Simulation summary

DFT (PBEsol) run on Zr3CuAl3Ge2 (P-62m) finished: volume per atom = 16.7 A^3/atom
r2SCAN+D3(BJ) run on HfS2Cl2 (P-1) finished: volume per atom = 23.4 A^3/atom
PET-OMat-S (machine-learned potential) run on Mn2CoGe (F-43m), -1% biaxial strain in the (001) plane finished: volume per atom = 11.7 A^3/atom
optB88-vdW run on AuPd2Al4 (Cmmm) finished: volume per atom = 16.6 A^3/atom
SOGGA run on WAlSe3S (Amm2) finished: volume per atom = 20.8 A^3/atom
r2SCAN meta-GGA run on delta-AuSn (P63/mmc), -1% uniaxial strain along [0001] finished: volume per atom = 22.9 A^3/atom [measured: unstrained AuSn (P63/mmc): volume 22.35 Å³/atom (diffraction)]
r2SCAN meta-GGA run on CsAgO2 (C2/c) finished: volume per atom = 24.6 A^3/atom
DFT (PBEsol) run on cadmium diarsenide (CdAs2) (I4122) finished: volume per atom = 24.7 A^3/atom
r2SCAN meta-GGA run on Al2BPAs2 (P3m1) finished: volume per atom = 19.1 A^3/atom
HSE03 run on ZrTiPd2Si4 (P4mm) finished: volume per atom = 15.4 A^3/atom
DFT-LDA run on CuGaGe (P4/nmm) finished: volume per atom = 15.9 A^3/atom
DFT (PBEsol) run on MgTiPdIn (P4mm) finished: volume per atom = 17.8 A^3/atom
r2SCAN meta-GGA run on TiAuZnAl (F-43m) finished: volume per atom = 15.8 A^3/atom
MACE-MPA-0 (machine-learned potential) run on Heusler HfPd2Sn finished: volume per atom = 18.0 A^3/atom
SevenNet-l3i5 (machine-learned potential) run on YScIn2N4 (I-4m2), +1.5% biaxial strain in the (001) plane finished: volume per atom = 13.5 A^3/atom
mBEEF run on Rb2NaGaI4 (P2/m) finished: volume per atom = 43.6 A^3/atom
DFT (PBEsol) run on Al3P2Sb (Cm) finished: volume per atom = 23.1 A^3/atom
AM05 run on BaAu2P4 (I4/mmm) finished: volume per atom = 21.2 A^3/atom [measured: BaAu2P4 (Fddd): volume 22.54 Å³/atom (293 K, diffraction)]
r2SCAN meta-GGA run on YSeH (P63/mmc) finished: volume per atom = 16.7 A^3/atom
MACE-MPA-0 (machine-learned potential) run on FeCo2AlC (P4/mmm), -1% biaxial strain in the (100) plane finished: volume per atom = 10.3 A^3/atom
HSE06 hybrid DFT run on IrAgCu2 (Pmm2) finished: volume per atom = 14.0 A^3/atom
DFT (PBEsol) run on K4H2ClBr (P2/m), at 8 GPa finished: volume per atom = 20.6 A^3/atom
HSE06 hybrid DFT run on BaAgBi (P63/mmc) finished: volume per atom = 33.6 A^3/atom [measured: volume 32.39 Å³/atom (diffraction)]
r2SCAN+rVV10 run on VMn2 (C2/m) (remark: doubtful) finished: volume per atom = 13.8 A^3/atom